Computed values

P2Te5 (Fdd2, No. 43) by r2SCAN meta-GGA (remark: doubtful: it relaxed to a cell whose proportions differ from the given one's by over 8%) → volume 43.2 Å³ per atom
TiAgCu4 (F-43m, No. 216) by PET-MAD-S 1.6 (machine-learned potential) → volume 13.1 Å³ per atom
LaYFe2Ge2Si4 (Amm2, No. 38) by HSE06 hybrid DFT → volume 16.6 Å³ per atom
HfVCN (Pmn2_1, No. 31) by PET-MAD-S 1.6 (machine-learned potential) → volume 10.9 Å³ per atom
CSi7 (P-4m2) by r2SCAN meta-GGA → volume 17.4 Å³ per atom
PtAg2Cu4 (I4/mmm) by rVV10 → volume 16.0 Å³ per atom
Na3Nb2BiO9 (P-3m1) by MACE-MPA-0 (machine-learned potential) → volume 13.5 Å³ per atom
MgCd3SeTe3 (Amm2, No. 38) by MACE-MPA-0 (machine-learned potential) → volume 34.5 Å³ per atom
Ca3Sr3As4P2 (P-62m, No. 189) by HISS → volume 27.7 Å³ per atom
AgInSeTe (I2_12_12_1, No. 24) by r2SCAN meta-GGA → volume 31.0 Å³ per atom
full-Heusler NbFe2Al by SevenNet-l3i5 (machine-learned potential) → volume 13.0 Å³ per atom
SrPdCuGe2 (I-4m2, No. 119), P = 12 GPa by PET-OMAD-S (machine-learned potential) → volume 16.7 Å³ per atom
ZrTaGa4Al6 (I-42m, No. 121) by GGA-PBEsol → volume 17.1 Å³ per atom
CuZr2Sb3 (P-4m2) by r2SCAN meta-GGA → volume 22.2 Å³ per atom; vs experiment: volume = 22.51 Å³/atom (diffraction)
PbBrI (R-3m, No. 166), P = 1 GPa by HSE06+D3 → volume 37.7 Å³ per atom
SiO2 (Pna2_1, No. 33) by PET-OMAD-S (machine-learned potential) → volume 15.2 Å³ per atom; vs experiment: SiO2 (P3121): volume = 12.58 Å³/atom (diffraction)
InAl3P3Sb (Pmm2, No. 25), biaxial ε_∥ = -3%, (001) plane by r2SCAN-L → volume 22.9 Å³ per atom
In2Al2Te5S (Cm, No. 8) by rVV10 → volume 32.3 Å³ per atom
Mg6Te5S (P31m, No. 157) by PET-OMat-S (machine-learned potential) → volume 32.3 Å³ per atom
AlSiS3 (C2/m, No. 12) by r2SCAN+D3(BJ) → volume 20.4 Å³ per atom
CsAuCdSe2 (Cmme, No. 67), biaxial ε_∥ = +1.5%, (001) plane by PET-OMAD-S (machine-learned potential) → volume 30.2 Å³ per atom
ScSnIO6 (P312, No. 149) by r2SCAN meta-GGA → volume 14.2 Å³ per atom
CaAl2Ga2O7 (P-1, No. 2) by r2SCAN meta-GGA → volume 13.0 Å³ per atom
Fr6Se2IBr (P-6m2, No. 187), biaxial ε_∥ = +2%, (0001) plane by r2SCAN meta-GGA → volume 60.9 Å³ per atom
TiIrCoGe (I-4m2, No. 119), +1% uniaxial deformation along [001] by SG4 → volume 13.2 Å³ per atom
KNaF2 (R-3m, No. 166) by SCAN+rVV10 → volume 22.1 Å³ per atom
SrSnC (P4/nmm, No. 129) by r2SCAN meta-GGA → volume 23.2 Å³ per atom
WS2O (P6/mmm, No. 191) by r2SCAN meta-GGA → volume 22.7 Å³ per atom
Sc3B4 (Immm, No. 71) by GGA-PBEsol → volume 11.7 Å³ per atom
Cs2LiSbCl6 (Fm-3m, No. 225) by DFT-LDA → volume 26.3 Å³ per atom
Ti3Se5S (P31m, No. 157) by r2SCAN+D3(BJ) → volume 21.4 Å³ per atom
AgAl4 (R-3m, No. 166) by PET-OMAD-S (machine-learned potential) → volume 16.2 Å³ per atom